DFT results

[DFT (PBEsol)] Pd2Rh2Cu in Cmcm, on the lattice of Ni2Pd2Cu: density of states within about 0.2 eV of the Fermi level = 1.364 states/eV per atom
[r2SCAN meta-GGA] rhombohedral Co3 Zn1 in R-3m: density of states within about 0.2 eV of the Fermi level = 0.581 states/eV per atom, mean Fermi velocity = 4.233 10⁵ m/s, spin polarisation near the Fermi level = -52.96 %, largest spin moment on one atom = 1.840 μB
[DFT-LDA] tetragonal cobalt monoselenide (CoSe) in I4/m: density of states within about 0.2 eV of the Fermi level = 0.834 states/eV per atom
[r2SCAN meta-GGA] MoNi2Ag in P4/mmm: density of states within about 0.2 eV of the Fermi level = 0.667 states/eV per atom, mean Fermi velocity = 4.422 10⁵ m/s
[r2SCAN meta-GGA] Zr4AsSe5 in C2/m, +1.2% biaxial strain in the (001) plane: density of states within about 0.2 eV of the Fermi level = 0.399 states/eV per atom, energy relative to the unstrained cell = 3.202 meV/atom, mean in-plane stress, positive in tension = 1.755 GPa
[BLYP+SOC] hexagonal Pt1 Sn1 U1 in P-62m: density of states within about 0.2 eV of the Fermi level = 1.808 states/eV per atom, largest spin moment on one atom = 2.003 μB, largest orbital moment on one atom, in size = 2.447 μB
[DFT-LDA] tetragonal As2 Si2 Ta1 V1 in P4mm, +1.2% equibiaxial strain in (110): density of states within about 0.2 eV of the Fermi level = 0.252 states/eV per atom, energy relative to the unstrained cell = 5.410 meV/atom, mean in-plane stress, positive in tension = 4.841 GPa
[r2SCAN+rVV10] trigonal Mo1 S6 Sn1 Ta1 in P3m1, pressure: 1.5 GPa: density of states within about 0.2 eV of the Fermi level = 0.324 states/eV per atom
[r2SCAN meta-GGA] TaRuCo2 in P4/mmm: density of states within about 0.2 eV of the Fermi level = 0.897 states/eV per atom, mean Fermi velocity = 3.449 10⁵ m/s
[r2SCAN+rVV10] rhombohedral tantalum(IV) selenide (TaSe2) in R-3m: density of states within about 0.2 eV of the Fermi level = 0.531 states/eV per atom, mean Fermi velocity = 5.061 10⁵ m/s
[r2SCAN meta-GGA] Cu6In2BiSb in P-6m2: density of states within about 0.2 eV of the Fermi level = 0.402 states/eV per atom
[DFT-LDA] cubic Ge1 Mn3 in Pm-3m: density of states within about 0.2 eV of the Fermi level = 1.188 states/eV per atom, mean Fermi velocity = 1.862 10⁵ m/s, spin polarisation near the Fermi level = 66.61 %, largest spin moment on one atom = 1.551 μB [experiment: Ge1 Mn3 (P63/mmc): ordered moment = 2.5 μB (for Mn, roughly, at 100 K, by neutron diffraction, on a powder)]
[DFT (PBEsol)] tetragonal Al5 Cu2 Ni2 Rh1 in P4mm, -1% equibiaxial strain in (001): density of states within about 0.2 eV of the Fermi level = 0.341 states/eV per atom, mean in-plane stress, positive in tension = -1.668 GPa
[DFT-LDA] tetragonal Pt1 Rh3 Y4 in P4/mmm: density of states within about 0.2 eV of the Fermi level = 0.517 states/eV per atom
[DFT (PBEsol)] Sr4Rh2Au2CN in I4/mmm: density of states within about 0.2 eV of the Fermi level = 0.307 states/eV per atom, shear modulus (Hill average) = 36.58 GPa, Young's modulus (Hill average) = 94.07 GPa, elastic constant C11 = 95.75 GPa, elastic constant C12 = 48.94 GPa, elastic constant C13 = 31.57 GPa
[DFT (PBEsol)] tetragonal In3 Pd4 in I4/mmm: density of states within about 0.2 eV of the Fermi level = 0.412 states/eV per atom
[r2SCAN meta-GGA] orthorhombic Al4 N1 P2 Sb1 in Amm2, +1.5% shear, axes [010] and [001]: density of states within about 0.2 eV of the Fermi level = 0.125 states/eV per atom, energy relative to the unstrained cell = 0.903 meV/atom, shear stress = 0.985 GPa
[WC] CuAl2-type iron distannide: density of states within about 0.2 eV of the Fermi level = 0.526 states/eV per atom, spin polarisation near the Fermi level = -20.91 %, largest spin moment on one atom = 1.663 μB [experiment: ordered moment = 1.7 μB (for Fe, 5 K, magnetic structure in MAGNDATA)]
[DFT (PBEsol)] PbO2 in Fm-3m: density of states within about 0.2 eV of the Fermi level = 0.288 states/eV per atom, mean Fermi velocity = 2.150 10⁵ m/s
[BLYP] Mo8Ni in I4/mmm: density of states within about 0.2 eV of the Fermi level = 1.107 states/eV per atom
[OFR2] cubic Al1 Fe1 Os1 Ti1 in F-43m, ε_biax = +3.6% in the (001) plane, all other strains zero: density of states within about 0.2 eV of the Fermi level = 0.792 states/eV per atom, mean Fermi velocity = 2.341 10⁵ m/s, spin polarisation near the Fermi level = -78.40 %, largest spin moment on one atom = 1.154 μB, energy relative to the unstrained cell = 46.34 meV/atom, mean in-plane stress, positive in tension = 15.09 GPa
[optB88-vdW] trigonal P2 Pb1 Si1 in P3m1, -3% equibiaxial strain in (0001): density of states within about 0.2 eV of the Fermi level = 0.094 states/eV per atom, energy relative to the unstrained cell = 19.75 meV/atom, mean in-plane stress, positive in tension = -4.008 GPa
[DFT (PBEsol)] tetragonal Pb2 Ti5 Zn1 in I4/mmm, in the unit cell of Ti5ZnGa2: density of states within about 0.2 eV of the Fermi level = 0.919 states/eV per atom
[HSE06 hybrid DFT] cubic Br6 Cs1 K1 Mo1 in F-43m: density of states within about 0.2 eV of the Fermi level = 0.543 states/eV per atom, spin polarisation near the Fermi level = 100 %, largest spin moment on one atom = 1.577 μB